rMS-RPBEl run on AlGaIn4Sc6 [I4/mmm, No. 139] finished: volume = 21.6 Å³/atom
HSE06 run on K2CdSnCl6 [R-3] finished: volume = 30.0 Å³/atom
r2SCAN+D3(BJ) run on SeTa2 [P4/nmm, No. 129], uniaxial strain ε = -2.4% along [110] finished: volume = 18.5 Å³/atom; vs measured: unstrained SeTa2 (P4/nmm): volume 18.67 Å³/atom (diffraction)
r2SCAN+D3(BJ) run on C2CuP3 [Cmcm, No. 63] finished: volume = 15.5 Å³/atom
PET-OMAD-S (machine-learned potential) run on Heusler Ag2InLa finished: volume = 22.8 Å³/atom; vs measured: volume 22.90 Å³/atom (diffraction)
HISS+SOC run on AuS2Sc [P3m1, No. 156] finished: volume = 20.6 Å³/atom
PBEsol run on MnBeZn2O4 [I-42m] finished: volume = 10.5 Å³/atom
PBEsol run on Co2Ta [Cmmm, No. 65] finished: volume = 12.3 Å³/atom; vs measured: Co2Ta (Fd-3m): volume 12.59 Å³/atom (diffraction)
PBEsol run on tetragonal LaO4V finished: volume = 14.9 Å³/atom; vs measured: LaO4V (P21/c): volume 13.91 Å³/atom (diffraction)
rev-vdW-DF2 run on GeIr [Pnma, No. 62] finished: volume = 16.2 Å³/atom; vs measured: volume 15.37 Å³/atom (diffraction)
MACE-MPA-0 (machine-learned potential) run on NbTa6 [R-3, No. 148] finished: volume = 18.3 Å³/atom
r²SCAN run on C4V3W [P-6m2, No. 187] finished: volume = 9.5 Å³/atom
HSE06 run on MoNb3W4 [Cm, No. 8] finished: volume = 16.4 Å³/atom
HSE06 run on ordered Mg0.2Cd0.8S [R3m, No. 160], -1.2% equibiaxial strain in (11-20) finished: volume = 24.6 Å³/atom
r²SCAN run on ordered Ta0.5Nb1.5Ni [Amm2, No. 38], -0.8% equibiaxial strain in (100) finished: volume = 15.3 Å³/atom
HSE06+D3 run on SiBr3 [R-3], at 4 GPa finished: volume = 27.4 Å³/atom; vs measured: SiBr3 (C2/m) at ambient pressure: volume 33.76 Å³/atom (173 K, diffraction)
rVV10 run on STeV [P-6m2, No. 187] finished: volume = 21.6 Å³/atom
PBEsol run on AuRbS [Cmcm, No. 63] finished: volume = 29.4 Å³/atom; vs measured: volume 29.63 Å³/atom (diffraction)
LAK run on GaMg5 [R32, No. 155] finished: volume = 21.1 Å³/atom
MS0 run on AsBiGa4In2P3Sb [C2, No. 5] finished: volume = 25.6 Å³/atom
PBEsol run on BaGeZn [P63/mmc, No. 194], +1.6% equibiaxial strain in (0001) finished: volume = 27.1 Å³/atom; vs measured: unstrained BaGeZn (P63/mmc): volume 27.68 Å³/atom (diffraction)
PET-OMAD-S (machine-learned potential) run on ZrSi3C4 [Amm2] finished: volume = 11.8 Å³/atom
HSE06 run on Y6Cd2AlIn3 [I4mm] finished: volume = 25.9 Å³/atom
LDA run on SnPbCdO2Cl2 [Cm] finished: volume = 19.9 Å³/atom
CAM-B3LYP run on MgCd3SeTe3 [R3m] finished: volume = 33.2 Å³/atom
r²SCAN run on RhTa3 [Pm-3n, No. 223] finished: volume = 17.0 Å³/atom
PBEsol run on GaZr3 [Pmmn, No. 59] finished: volume = 20.1 Å³/atom
PET-MAD-S 1.6 (machine-learned potential) run on Ba2CaNbO6 [C2/m, No. 12], uniaxial strain ε = -1.5% along [100] finished: volume = 15.3 Å³/atom
HISS run on AuNi [P4/nmm, No. 129] (remark: doubtful: the cell isn't fully relaxed) finished: volume = 15.0 Å³/atom
HSE06 run on Cl2Cu2I2Zn [Cmm2, No. 35] finished: volume = 27.5 Å³/atom
HSE06 run on CaN2Sn [I-42d, No. 122] finished: volume = 15.8 Å³/atom
SevenNet-0 (machine-learned potential) run on CrF6Ni [R-3, No. 148] (remark: not the ground state) finished: volume = 13.3 Å³/atom